At the r2SCAN+U shifted to the HSE06 gap level, In2TiF6 in P-3m1 shows a refractive index at 589 nm (across c) of 2.04 and a refractive index at 589 nm (along c) of 1.95. According to DFT-r2SCAN, tetragonal scheelite BiO$_4$V in I4$_1$/a has a quadrupole coupling size (V) of 5.32 MHz, a highest NQR line (V) of 1.14 MHz, a field gradient Vzz (O) of -4.00 ×10²¹ V/m², a field gradient's asymmetry (O) of 0.45, a quadrupole coupling size (O) of 2.48 MHz and a highest NQR line (O) of 0.717 MHz. Experimentally, BiO4V (C2/c) has a quadrupole coupling of 4.97 MHz (for V, for ⁵¹V, by solid-state nuclear magnetic resonance, on a polycrystal). At the DFT-r2SCAN level, F$_9$PbRb$_3$Zn$_2$ in P$\bar{3}$m1 shows an electron density of states mass of 0.53 m_e, an effective density of conduction states at 300 K of 9.6e+18 per cm³, a distance to the next conduction band of 0.86 eV, a hole mass of 1.2 m_e, a hole density of states mass of 1.9 m_e and an effective density of valence states at 300 K of 6.5e+19 per cm³. At the DFT-r2SCAN level, Ca$_2$Ge$_4$NiRh in Amm2 shows an electrons per atom (filled shells, Ge 4p) of 3.0 and a band centre from the Fermi level (filled shells, Ge 4p) of -3.26 eV. According to DFT-r2SCAN, Fe$_4$PdTi$_5$ in P4/mmm has a states at the Fermi level per eV per atom of its element (Ti 3d) of 0.49, a states at the Fermi level per eV per atom of its element (Fe 3d) of 0.66 and a states at the Fermi level per eV per atom of its element (Pd 4d) of 0.33. According to r2SCAN+rVV10, CsCrP2Se6S in C2 has an electrons per atom (filled shells, Cs 5p) of 6.0, a band centre from the valence band top (filled shells, Cs 5p) of -7.82 eV, an electrons per atom (filled shells, Cr 3d) of 4.7, a band centre from the valence band top (filled shells, Cr 3d) of -1.77 eV, an electrons per atom (filled shells, P 3p) of 2.9 and an electrons per atom (filled shells, Se 4p) of 4.5. According to DFT-r2SCAN, AgF$_4$Pb in I4/mcm has a Curie Weiss temperature of -21 K. According to DFT-r2SCAN, GaLa$_2$Rh$_4$Sn$_3$ in P$\bar{4}$m2 has an elastic constant (C11) of 154 GPa, an elastic constant (C12) of 95.7 GPa, an elastic constant (C13) of 107 GPa, an elastic constant (C33) of 156 GPa, an elastic constant (C44) of 30.6 GPa and an elastic constant (C66) of 25.4 GPa.